Simulation summary

Compound  Space group  Case  Method  Remark  Result  experiment
(111̄) Ag₂HgSiTeSe₃ surface  Cm  -  r²SCAN+rVV10  perhaps lowered by a distortion  surface energy γ 0.39 J/m²  -
Cd₃BeSe₄  P4̄3m  -  the study of doping limits (r²SCAN+rVV10, against HSE06's band edges)  -  n-type doping limit below the conduction band minimum -0.28 eV; lowest Fermi level attainable by p-type doping, referenced to the VBM -0.16 eV; lower of the n-type and p-type doping limits -0.28 eV  -
Ba₂TaN₃  C2/c  -  r²SCAN+rVV10  -  particle elongation (Gibbs–Wulff construction) 1.346; flatness of the Wulff construction 1.28; area fraction of the dominant facet family in the Wulff shape 41 %; mean surface energy of the equilibrium morphology 0.91 J/m²; formation energy E_f of 5 nm NPs -1.210 eV per atom; sphericity (Wulff construction) 0.84  -
triclinic WO₃  -  -  HSE06  -  calculated minimum direct band gap 2.99 eV  band gap = 2.6 eV (δ (triclinic), before transition to ε phase near -40 C)
Sc₂Zr  C2/m  -  r²SCAN  -  incompressibility 68 GPa  -
V₂O₅  Pnma  -  HSE06  -  calculated minimum direct band gap 3.75 eV  V2O5 (Pmmn): smallest direct gap = 2.3 eV (powder, diffuse reflectance)
scheelite-type ScVO₄  I4₁/a  Mg replacing Sc  r²SCAN, against HSE06's band edges  -  donor energy level below the bottom of the conduction band 3.06 eV; ionization energy of the deepest defect level, measured from the nearer band edge 0.92 eV; EA − EV 0.92 eV  -
(011) Sc₂Nb₃Ge₃ surface  Amm2  -  r²SCAN+rVV10  -  surface energy γ 2.15 J/m²  -
Ba₄BiS₂  Cmcm  -  LDA  -  site magnetic moment (max.) 0.04 Bohr magnetons; magnetization 0.02 T; Fermi-level spin polarization magnitude 8 %  -
In36ReTe17Se18  P3m1  -  r²SCAN+rVV10  -  average volume per atom 31.6 A^3/atom  -
SrCu2O4  I41/a  -  r²SCAN  -  calculated energy gap 1.02 eV  -
(101̄1) CaMn₂F₆ surface  P3̄1m  -  HSE06, as a correction to r²SCAN+rVV10  -  E_vac − E_VBM (HSE06) 6.87 eV; HSE06 electron affinity of the most stable surface 2.04 eV  -